Calculated properties

We ran r²SCAN on La3Pt2 (space group R-3) and found that its unit-cell edge length a is 9.136 Å, its c lattice constant is 17.38 Å, its ρ is 9.597 g/cc, its mean nearest-neighbor separation is 3.002 Å and its average distance between Pt and its 9 nearest neighbours is 3.145 Å. We ran GGA-PBE on an O dopant on a Ge site (next to 3 Ge and 1 Si) in Si3Ge2Sn (space group P3m1) (on 1 of 8 sublattice sites) and found that its calculated energy gap between occupied and unoccupied states is 0.120 eV. We ran PBE0@PBE on a 2D form of BiSb3Se3Te3 (space group Cm) (N = 2 layers) and found that its E_vac − E_VBM is 5.5 eV. When a 2D form of 4Hb-TaSe2 (N = 4 layers) is calculated with PBE+D3(BJ) (remark: doubtful), the WF is 5.4 eV. When the (11-20) surface plane of ordered Cd0.5Zn0.5S (space group P3m1) (4.0 Å thick film) is calculated with GGA-PBE, the conduction band minimum below the vacuum level is 3.6 eV. We ran GGA-PBE on Ta4WTiC6 (space group C2/m) and found that its DOS within ~0.4 eV of E_F is 0.336 states/eV per atom. When the (11-20) surface plane of Al2NP (space group P3m1) (8.7 Å thick film) is calculated with GGA-PBEsol, the calculated band gap is 1.1 eV. We ran LDA on a Pb dopant on a Sb site in Hf3Sb (space group P63/mmc) (on 1 of 6 sublattice sites) (remark: doubtful: it includes the strain energy of another functional's geometry) and found that its substitution energy is 0.9 eV. When a Bi dopant on a Se site in ordered MoS1.5Se0.5 (space group P3m1) (on 1 of 4 sublattice sites) is calculated with PBE+D3(BJ), the unit-cell edge length a is 3.183 Å, the c lattice constant is 12.43 Å, the average distance from the impurity site to the 3 nearest atoms is 2.871 Å and the lattice volume change on a per-atom basis is 1.853 %. When the (110) surface plane of InPb4Te5 (space group I4/mmm) (6.4 Å thick film) is calculated with r²SCAN, the WF is 4.3 eV. When rhombohedral CrCl3 is calculated with HSE, the highest spin moment of any atom is 2.759 μB. When it is measured, the ordered moment is 2.86 μB (single crystal, for Cr, 5.5 K, single-crystal neutron diffraction). When the (101) surface plane of Hf2Ge (space group I4/mcm) (6.2 Å thick film) is calculated with GGA-PBEsol, the surface energy per unit area is 2.2 J m⁻². We ran r²SCAN on a Zn dopant on a Pt site in Pt2Si3 (space group P63/mmc) (on 1 of 12 sublattice sites) and found that its substitution energy is 2.4 eV. When a 2D form of molybdite (MoO3) (1 layer thick) is calculated with r²SCAN, the conduction band minimum below the vacuum level is 6.9 eV. Measurements on MoO3 (Pnma) find an electron affinity of 6.4 eV. We ran HSE06@PBE on Al3PAs2 (space group Imm2) and found that its calculated band gap is 2.1 eV. When neutral Pd on the Co site in CoPd3 (space group Pm-3m) (Co-rich environment, 32 atoms per supercell) is calculated with GGA-PBEsol (remark: doubtful: it includes the strain energy of another functional's geometry), the E_form is -0.7 eV. We ran GGA-PBE on a Bi dopant on a Mo site in ordered W0.5Mo0.5Se2 (space group C2/m) (on 1 of 4 sublattice sites) (remark: doubtful) and found that its cell spin magnetic moment is 0.000 μB and its highest spin moment of any atom is 0.000 μB. When the (11-20) surface plane of ordered SnS0.5Se0.5 (space group R-3m) (8.3 Å thick film) is calculated with GGA-PBEsol, the E_vac − E_VBM is 4.6 eV. We ran GGA-PBE on the (10-10) surface plane of MnFeTe2 (space group P-3m1) (14.4 Å thick film) and found that its mean nearest-neighbor separation is 2.618 Å, its film thickness measured between the outermost atomic centers is 13.24 Å and its minimum atomic pair distance r_min is 2.516 Å. We ran PBE+D3(BJ) on the (010) surface of GeSiC (space group Imm2) (3.4 Å film) and found that its E_vac − E_VBM is 3.9 eV. When ordered AlP0.25As0.75 (space group R3m) (+3% biaxial epitaxial strain on (0001), i.e. {111} referred to the cubic parent cell) is calculated with GGA-PBEsol, the unit-cell edge length a is 4.097 Å and the c lattice constant is 38.38 Å. We ran GGA-PBEsol on the (001) surface plane of ZnS (space group P42/mnm) (7.6 Å thick film) and found that its surface energy per unit area is 0.5 J m⁻². When Ir2GaPb (space group P-6m2) is calculated with GGA-PBE (remark: doubtful), the DOS within ~0.2 eV of E_F is 0.441 states/eV per atom. We ran LDA on CdMg2ZnTe4 (space group Pm) and found that its conduction-band effective mass is 0.12 mₑ. When a Pb dopant on an In site in a sheet of InGaSe3 (14.3% Pb substitution) is calculated with rev-vdW-DF2, the DOS within ~0.4 eV of E_F is 0.117 states/eV per atom. When a Sn dopant on a Bi site (site 1 of 2) in Bi2FeAlO6 (space group R3) (on 1 of 8 sublattice sites) is calculated with GGA-PBEsol (remark: not the ground state), the unit-cell edge length a is 5.445 Å, the c lattice constant is 13.60 Å, the average distance from the impurity site to the 6 nearest atoms is 2.150 Å and the lattice volume change on a per-atom basis is -0.766 %. We ran GGA-PBE on NaLi5MnCl8 (space group Immm) (remark: doubtful) and found that its reciprocal of the direction-averaged inverse hole effective mass is 2.597 mₑ. We ran PET-MAD-S 1.6 (machine-learned potential) on the (001) surface of AgCuF4 (space group P21/c) (8.6 Å film) and found that its surface energy per unit area is 0.2 J m⁻². We ran PBE+D3(BJ) on As substituting for S (next to 3 Nb) in NbWS2Se2 (space group P3m1) (1 in 8) and found that its DOS within ~0.4 eV of E_F is 0.416 states/eV per atom. We ran GGA-PBE on CaCu5-type SrCu5 (space group P6/mmm) (remark: doubtful: it includes the strain energy of another functional's geometry) and found that its enthalpy of formation is 0.0 eV/atom. We ran MS2 on a sheet of Ga8Se5Te3 (remark: doubtful) and found that its E_vac − E_VBM is 5.7 eV. We ran GGA-PBE on TiSi (space group Cmmm) and found that its unit-cell edge length a is 3.637 Å, its unit cell dimension b is 4.218 Å and its c lattice constant is 3.812 Å.